Calculated properties

Within DFT (r2SCAN), a (11-20) slab of trigonal ordered Mg0.5Cd0.5S (space group P3m1) (4.1 Å thin film) is found to have an electron affinity of 3.3 eV.

A (0001) film of Rb3Bi (about 12 Å thick, with Cs for the outermost Rb) was studied in WC, where its electron affinity equals 1.8 eV.

Within revPBE+D3, a (110) slab of cubic zinc(II) sulfide (5.8 Å thin film) is found to have an electron affinity of 3.4 eV. In the lab, the (110) surface of ZnS (F-43m) shows an electron affinity of 3.8 eV ((110) face, photoemission ionisation energy minus band gap).

A two-dimensional structure of rhombohedral ordered In0.5Ga0.5S0.5Se0.5 (space group R3m) (N = 2 layers) was studied in PBE0@PBE (remark: doubtful), where its electron affinity equals 4.3 eV.

The (11-20) surface of ZnSiCS (space group R3m) (9.9 Å film) was studied in hybrid DFT (HSE06), where its electron affinity equals 3.6 eV.

Within HSE06@PBE, a substitutional As impurity at the Se site (site 5 of 5) in a sheet of Ga6 S1 Se5 (on 1 of 15 sublattice sites) (remark: doubtful) is found to have an electron affinity of 5.3 eV.

A two-dimensional structure of orthorhombic arsenic (space group Cmce) (N = 5 layers) was studied in r2SCAN+rVV10, where its electron affinity equals 4.3 eV.

A two-dimensional structure of rhombohedral Bi1 Sb1 Sn1 Te4 (space group R3m) (1-layer-thick film) was studied in r2SCAN+rVV10 (remark: doubtful), where its electron affinity equals 4.3 eV.

A two-dimensional structure of Ga1 In5 Se6 was studied in AM05 (remark: doubtful), where its electron affinity equals 4.2 eV.

Within HSE03, a (0001) slab of trigonal Mg2 Sb2 Yb1 (space group P-3m1) (22.2 Å thin film) (remark: 4f levels left out) is found to have an electron affinity of 2.7 eV.

Within DFT (PBE), a (11-20) slab of w-aluminium nitride (9.4 Å thin film) is found to have an electron affinity of 2.9 eV. Measurements on AlN (P63mc) find an electron affinity of 1.9 eV.

Within DFT (PBE), a (010) slab of orthorhombic ordered Sn0.5Si0.5O2 (space group Cmmm) (6.5 Å thin film) is found to have an electron affinity of 5.9 eV.